Calculated properties

## CaFe10Si2 (P4/nmm)
DFT-PBE results
average volume per atom: 12.7 A^3/atom

## In2Mn2N3Cl3 (P-6m2)
DFT-PBE results
crystallographic density Dx: 4.749 g/cm^3
mean nearest-neighbour (NN) spacing: 2.239 Å
lattice parameter a: 3.623 Å
length of lattice vector c: 15.01 Å
average distance from the In site to its 3 nearest neighbors: 2.247 Å

## Fe₃Co₇ (Amm2, no. 38), (001) biaxial strain, ε = +1%
DFT-PBEsol results
lattice parameter a: 4.084 Å
cell length b: 2.475 Å
length of lattice vector c: 21.12 Å
crystallographic density Dx: 9.021 g/cm^3
mean nearest-neighbour (NN) spacing: 2.438 Å
shortest Fe–neighbor distance in the first coordination shell: 2.448 Å

## InSn (P6₃/mmc, no. 194), (112̄0) biaxial strain, ε = +1%
PBE+D3(BJ) results
wavenumber of the lowest-lying optical phonon at the Brillouin zone centre (negative if imaginary): 70.24 1/cm

## Ca2PdO2Cl2 (I4/mmm)
DFT-PBEsol results
crystallographic density Dx: 4.117 g/cm^3
mean nearest-neighbour (NN) spacing: 2.389 Å
lattice parameter a: 3.969 Å
length of lattice vector c: 14.82 Å
average distance from the Pd site to its 4 nearest neighbors: 1.985 Å

## Ti₂CrN₃ (P3̄m1, no. 164)
DFT-r2SCAN results
remark: doubtful: it includes the strain energy of another functional's geometry
heat of formation: -1.55 eV atom⁻¹

## delafossite copper indium oxide (R3̄m, no. 166), (0001) biaxial strain, ε = -3%
DFT-PBEsol results
lattice parameter a: 3.211 Å
length of lattice vector c: 17.64 Å
crystallographic density Dx: 6.651 g/cm^3
mean nearest-neighbour (NN) spacing: 1.912 Å
shortest In–neighbor distance in the first coordination shell: 2.162 Å
longest In bond length in the first coordination shell: 2.162 Å
measured: unstrained CuInO2 (3-layer polytype, R-3m): a = 3.29, c = 17.39 Å (powder)

## Li₂PdAl (F4̄3m, no. 216)
DFT-PBEsol results
lattice parameter a: 6.035 Å
crystallographic density Dx: 4.450 g/cm^3
mean nearest-neighbour (NN) spacing: 2.613 Å
measured: a = 6.033 Å (diffraction)

## Ruddlesden-Popper distrontium stannate (I4/mmm, no. 139), (001) biaxial strain, ε = -1%
DFT-r2SCAN results
average volume per atom: 14.7 A^3/atom

## Nb₃CN₂ (P3̄m1, no. 164)
DFT-r2SCAN results
calculated bandgap: 0.00 eV

## LiCaGa2 (F-43m), on the lattice of LiCaPb2
DFT-PBE results
average DOS within approximately ±0.2 eV of the Fermi level: 0.737 states/eV per atom
mean Fermi speed: 5.577 10⁵ m/s

## CdSbSnBr (Pmmn, no. 59)
DFT-PBEsol results
lattice parameter a: 4.037 Å
cell length b: 4.308 Å
length of lattice vector c: 12.59 Å
crystallographic density Dx: 6.566 g/cm^3
mean nearest-neighbour (NN) spacing: 3.028 Å

## Fe₄Pt₃Pd (Cmmm, no. 65), (010) biaxial strain, ε = +1%
DFT-r2SCAN results
average DOS within approximately ±0.2 eV of the Fermi level: 0.639 states/eV per atom
degree of spin polarisation around EF: -53.34 %
largest atomic spin magnetic moment: 3.262 μ_B

## cubic perovskite lanthanum aluminum oxide
GW (G₀W₀@PBE) results
calculated smallest direct gap: 4.799 eV
measured: LaAlO3 (perovskite, R-3c): band gap = 5.6 eV

## MoWSe₂Te₂ (P6̄m2, no. 187)
rev-vdW-DF2 results
heat of formation: -0.34 eV atom⁻¹

## CdCl₂ (cadmium(II) chloride) (Pnnm, no. 58)
revPBE results
calculated bandgap: 2.90 eV
measured: CdCl2 (R-3m): band gap = 6.4 eV (single crystal, near-normal-incidence reflectance)